Simulation summary

1. AlAs2Cs2Li [Ibam, no. 72]: an optimally tuned hybrid (PBE-based) tuned fraction of short-range exact exchange 28.6 %, mean-square spread of the Wannier orbital chosen for optimal tuning 4.10 Å²
2. double perovskite La2NaO6Ta: r2SCAN net magnetization 0.00 μ_B/atom
3. PdPt5 [P-3m1], (0001) surface: r2SCAN work function 5.16 eV
4. O5SnZr2 [C2/c, no. 15]: HSE06 calculated minimum direct band gap 3.56 eV, calculated band gap in the presence of spin-orbit coupling 3.34 eV, theoretical density 5.84 g/cm^3, energy relative to competing phases 33 meV per atom
5. In31MoSbSn15Te16 [P1, no. 1]: r2SCAN+rVV10 net magnetization 0.00 μ_B/atom
6. Ti2Si3As [I-4m2]: r2SCAN formation energy -0.56 eV atom⁻¹
7. Cd4Mg4S5Se3 (118) [P-4m2, no. 115]: r2SCAN valence band maximum below the vacuum level 6.06 eV
8. Li15MnO8 [Pm, no. 6]: r2SCAN mean atomic volume 8.4 Å3/atom
9. O8PPb3V [R3m, no. 160]: HSE06 calculated minimum direct band gap 4.49 eV, calculated band gap in the presence of spin-orbit coupling 3.88 eV
10. AgHgO4V [C2/c, no. 15]: r2SCAN mean atomic volume 14.6 Å3/atom [measured: AgHgO4V (C2): volume 14.04 Å³/atom (293 K, diffraction)]
11. Bi16NiPtTi14O56 [C2]: r2SCAN formation energy -2.23 eV atom⁻¹
12. F27Nb4Sc4 [P-1, no. 2]: HSE06 calculated minimum direct band gap 0.79 eV
13. BrN3Sc4 [P63/mmc, no. 194]: r2SCAN+rVV10 mean atomic volume 13.5 Å3/atom
14. CsTi2W8Si20N40 [Pm]: r2SCAN (remark: the magnetic order is undecided) net magnetization 0.01 μ_B/atom
15. Hf2N2Te [Immm, no. 71], elements: N and Te: r2SCAN lowest N–Te antisite pair formation energy 7.39 eV
16. GeNa3Te3 [P21/c, no. 14]: r2SCAN+rVV10 shear elastic modulus 10 GPa, Young's modulus E 26 GPa
17. Ca2O3Sr [I4/mmm, no. 139]: HSEsol formation energy -2.98 eV atom⁻¹
18. Ba2HfO6Sn [Fm-3m, no. 225]: HSE06 calculated energy gap 5.96 eV
19. Li4GaAl3O8 [C2], neutral Ga vacancy, Ga-rich: r2SCAN ΔEf 10.35 eV
20. scheelite SrWO4 [I41/a]: HSE06 calculated minimum direct band gap 6.05 eV, calculated band gap in the presence of spin-orbit coupling 6.01 eV
21. As2S8Sc7SrY2 [C2/m, no. 12]: r2SCAN net magnetization 0.00 μ_B/atom
22. As2Cu6KNi2Si6Sm3 [P-4m2, no. 115]: r2SCAN theoretical density 6.39 g/cm^3, energy relative to competing phases 71 meV per atom, density of states at the Fermi energy 0.35 per eV per atom
23. La4NiO8 [Cmmm, no. 65]: r2SCAN+U surface V_O formation energy 0.93 eV
24. moganite (O2Si): r2SCAN bulk modulus B 26 GPa [measured: O2Si (amorphous, silica glass): bulk modulus 37 GPa]
25. Ge3O16Ti3Zn4 [P1, no. 1]: r2SCAN theoretical density 5.35 g/cm^3, energy relative to competing phases 62 meV per atom, cohesion energy 5.21 eV atom⁻¹
26. TiWN4H2 [Pm]: HSE06 calculated energy gap 2.19 eV
27. Nb3C2As [P63/mmc], (10-10) surface: r2SCAN (remark: on (10−10), O next to Nb, H to As) r2SCAN energy of H2O fragments coadsorbed on neighboring sites -1.34 eV
28. Mn11CoP23N [P1]: r2SCAN shear elastic modulus 109 GPa, Young's modulus E 246 GPa
29. Pd11Ag24Te [Cm]: r2SCAN mean atomic volume 16.7 Å3/atom
30. GaNdO4Sr [Aem2, no. 39], start: r²SCAN: GW (G0W0@r2SCAN) (remark: 4f levels left out) calculated energy gap 5.84 eV
31. HfSr2Te4 (201) [Pbam, no. 55]: r2SCAN+rVV10 valence band maximum below the vacuum level 4.60 eV
32. AgAl2CsZn12 [Amm2, no. 38]: r2SCAN+rVV10 shear elastic modulus 17 GPa, Young's modulus E 45 GPa